First-principles data

InGa₅P₆ in Cm, +3% (001) biaxial strain by r2SCAN+D3(BJ)-ATM => volume 21.6 Å³/atom
ordered Hg₀.₅Zn₀.₅S in P6₃mc, at 1.5 gigapascals by PET-MAD-S 1.6 (machine-learned potential) => volume 22.1 Å³/atom
Ag₂CuSn in P2₁/m, +4.5% (100) biaxial strain by DFT-LDA => volume 16.7 Å³/atom
Ba2PbO4 in Pbam by MACE-MPA-0 (machine-learned potential) => volume 18.5 Å³/atom [experimental value: Ba2PbO4 (I4/mmm): volume = 17.44 Å³/atom (diffraction)]